PBE+D3(BJ) predicts that a wurtzite ZnS(10-10) slab (13.1 Å film) (remark: doubtful: it includes the strain energy of another functional's geometry) has a γ<sub>surf</sub> of 0.65 J/m^2.
PBE gives a sheet of Sb2Te2Se (remark: doubtful) a CBM depth below vacuum of 4.24 eV.
PBEsol predicts that a C3 Hf4 N2 Nb1(0 1 0) slab (space group Imm2) (4.5 Å film) (remark: doubtful) has a near-Fermi-level density of states (DOS, window half-width ≈ 0.2 eV) of 0.231 states/eV per atom.
GFN1-xTB (tight binding) gives Ge3 Si8 Sn1 (space group C2) a bulk modulus B of 80 GPa.
PBEsol predicts that the (010) surface of RhSi (space group P21/c) (6.9 Å film) has an E<sub>vac</sub> − E<sub>F</sub> of 4.61 eV.
PBE gives an isolated sheet of S2 Se2 V1 W1 (remark: doubtful) an E<sub>vac</sub> − E<sub>F</sub> of 5.52 eV.
r2SCAN predicts that a C40 WSi<sub>2</sub>(0001) slab (4.4 Å film) has an E<sub>vac</sub> − E<sub>F</sub> of 4.37 eV. As measured, WSi2 (I4/mmm) has a work function of 4.62 eV.
PBEsol predicts that a Pb1 S1 Se1 Sn1(11-20) slab (space group R3m) (8.4 Å film) has a mean nearest-neighbor separation of 2.693 Å, a distance between the top and bottom atomic planes of the slab of 6.462 Å and a shortest interatomic distance of 2.625 Å.
PBEsol gives Ta2VN3 (space group P-6) an E<sub>f</sub> of -1.27 eV per atom.
vdW-DF-cx predicts that the (100) surface of SnGeO4 (space group Cmmm) (6.5 Å film) has a CBM depth below vacuum of 7.05 eV.
MACE-MPA-0 (machine-learned potential) predicts that As1 S2 Se1 Tl3 (space group Cm) has a θ<sub>D</sub> from elastic constants of 82.54 K.
PBE predicts that O6 Pt3 Zn1 (space group Cmmm) has a cell volume per atom of 11.6 Å^3/atom.
r2SCAN gives In substituting for Mg in MgCu4Sn (space group F-43m) (1 in 4) a ΔE<sub>sub</sub> of 0.85 eV.
SevenNet-l3i5 (machine-learned potential) predicts that orthorhombic NiGe has a cell volume per atom of 13.6 Å^3/atom. Measurements on it find a volume of 13.40 Å³/atom (diffraction).
PBEsol predicts that the (0 0 1) face of open-framework Si (Si24) (12.7 Å film, hydrogen-capped) has an ionisation energy of 4.38 eV.
AM05 predicts that Cr substituting for W in WSiC2 (space group R3m) (1 in 7) (remark: doubtful: it includes the strain energy of another functional's geometry) has a ΔE<sub>sub</sub> of -0.03 eV.
PBE+D3(BJ) predicts that Hf1 S4 Sn1 (space group C2/m) has a calculated bandgap energy of 0.00 eV.
PBE+D3(BJ) predicts that the (0001) face of quartz (SiO<sub>2</sub>) (space group P3<sub>2</sub>21) (11.0 Å film) has an ionisation energy of 8.47 eV. Experiment gives SiO2 (amorphous) an ionisation energy of 9.4 eV.
r2SCAN gives Ge substituting for Al in ordered Al<sub>0.25</sub>In<sub>0.75</sub>N (space group P-43m) (1 in 4) a cell parameter a of 4.848 Å, an average distance from the dopant site to its 4 nearest neighbors of 1.901 Å and a relative variation of the volume per atom of 0.892 %.
r2SCAN predicts that a Li1 N1 O1 Si1(1 0 0) slab (space group Pca2<sub>1</sub>) (5.2 Å film) has a calculated minimum direct band gap of 4.033 eV.
rev-vdW-DF2 gives Co3Cl5Br (space group Cm) a Co–neighbour distance averaged over the 6 closest atoms of 2.441 Å.
r2SCAN gives wurtzite ZnTe (remark: doubtful: it includes the strain energy of another functional's geometry) an E<sub>f</sub> of -0.56 eV per atom. Experiment gives ZnTe (F-43m) a formation enthalpy of -30 kcal/mol (298 K).
HSE06@PBE predicts that a neutral O-site vacancy (3-fold site) in alpha-LiBO<sub>2</sub> (32-atom cell) has a calculated largest gap near E<sub>F</sub> of 5.275 eV and a calculated E<sub>gap</sub> (HOMO-LUMO) of 5.275 eV. In the lab, undoped LiBO2 (P21/c) shows an optical gap of 7.56 eV (vacuum-UV transmission cutoff).
r2SCAN gives Fe2 Ni1 Ru1 (space group P4/mmm) a near-Fermi-level density of states (DOS, window half-width ≈ 0.2 eV) of 0.925 states/eV per atom, a ⟨v<sub>F</sub>⟩ of 2.524 10⁵ m/s, an electron spin polarization in an energy window around E<sub>F</sub> of -46.72 % and a maximum local spin moment of 3.245 μ_B.